Computed values

Crystal & Symmetry & Case & Method & Remark & Result & experiment \\
\hline
Hf2TiTe9 (hafnium titanium telluride) & No. 2 & - & HSE06+D3(BJ) & - & calculated VBM–CBM gap 0.00 eV & - \\
SrCaNCl(11-20) slab & No. 160 & d_slab = 3.7 Å & HISS & - & ionization potential 3.25 eV & - \\
IrNi intermetallic & No. 166 & copper at the nickel position (CuNi), substituted fraction x = 1/16 & r²SCAN & - & a-axis lattice constant 2.655 angstrom; c 12.38 angstrom; average nearest-neighbor distance at the 12-coordinate dopant site 2.625 angstrom; ΔV_atom/V_atom 0.289 % & - \\
Hf2TiS5Se & - & 2D sheet & HSE06 & - & ionization potential 6.59 eV & - \\
Cu2ZnSnSe3Te & No. 8 & indium at the zinc position (InZn), substituted fraction x = 1/4 & PBEsol & - & electronic density of states near the Fermi level (within about 0.4 eV) 0.196 states/eV per atom & - \\
AgCd2InS4 & I-42m & Ti substituting for In, 1 in 5 & LDA & doubtful: it includes the strain energy of another functional's geometry & ΔE_sub -1.11 eV & - \\
HfNb2WC3 (hafnium niobium tungsten carbide) & No. 160 & - & MS0 & - & electronic density of states near the Fermi level (within about 0.4 eV) 0.347 states/eV per atom & - \\
Ir3Ni5Si8 (iridium nickel silicide) & No. 8 & palladium at the iridium position (PdIr) (6-fold site), substituted fraction x = 1/6 & HSE06 & - & ΔE_sub 0.78 eV & - \\
TiAgAl2 intermetallic & No. 119 & (100) facet, d_slab = 9.7 Å & PBEsol & - & calculated VBM–CBM gap 0.00 eV & - \\
Ba2Nb2O7 & C2/m & (110) surface, 18.6 Å film & r2SCAN+rVV10 & - & conduction band minimum below the vacuum level 1.80 eV & - \\
Pd9CuBi2 & P4/mmm & - & HSE06 & - & electronic density of states near the Fermi level (within about 0.4 eV) 0.435 states/eV per atom & - \\
SrCuZn3 & Cmcm & - & optPBE-vdW & - & electronic density of states near the Fermi level (within about 0.2 eV) 0.571 states/eV per atom & - \\
Ag3AsSe4 & No. 215 & - & mTASK & - & electronic density of states near the Fermi level (within about 0.4 eV) 0.303 states/eV per atom & - \\
α-lithia & - & - & TASK & - & calculated widest gap in the density of states around E_F 7.133 eV; calculated occupied-unoccupied gap 7.133 eV & optical gap 6.6 eV (optical absorption) \\
In2Ga4AlSb7 & Imm2 & Se substituting for Sb (next to 1 Ga and 3 In), 1 in 14 & PBEsol & doubtful: it includes the strain energy of another functional's geometry & ΔE_sub -0.41 eV & - \\
SnSi3 (tin silicide) & No. 1 & neutral vacant silicon site (VSi) (site 2 of 6), 32-atom supercell & HSE06 & - & calculated occupied-unoccupied gap 0.000 eV & - \\
Pt2ZnAu intermetallic & No. 15 & - & r2SCAN+SOC & - & electronic density of states near the Fermi level (within about 0.4 eV) 0.456 states/eV per atom; excess enthalpy over a mechanical mixture of Pmmn PtZn and Pmmn PtAu -11.77 meV per atom & - \\
W2Se3Te & - & sulfur at the selenium position (SSe) (site 1 of 3) in a sheet, dopant: S, 8.33% & PBEsol & doubtful & workfunction 5.00 eV & - \\
K2Ni3Se4 (potassium nickel selenide) & No. 70 & (010) facet, d_slab = 5.2 Å & r²SCAN & - & workfunction 3.45 eV & - \\
manganese monogermanide (MnGe) & No. 191 & - & r²SCAN & - & total magnetic moment per atom 1.10 μB per atom & MnGe (B20, P213): saturation moment per atom 0.95 μB (in a saturating field, 5 K, approximate; field-induced technical saturation above about 13 T, helimagnet, magnetization curves) \\
orthorhombic copper germanate & - & platinum at the germanium position (PtGe), substituted fraction x = 1/8 & r2SCAN+rVV10 & not the ground state & ΔE_sub 6.75 eV & - \\
YHf2N3 (yttrium hafnium nitride) & No. 164 & (11-20) facet, d_slab = 9.7 Å & r2SCAN+SOC & - & workfunction 3.06 eV & - \\
RhCuAl2 intermetallic & No. 225 & - & PBEsol & - & electronic density of states near the Fermi level (within about 0.4 eV) 0.372 states/eV per atom & - \\
zinc(II) selenide (ZnSe) & No. 21 & - & PBEsol & - & calculated VBM–CBM gap 0.66 eV & ZnSe (phase not stated): band gap 2.7 eV (300 K, direct; zincblende and wurtzite not distinguished) \\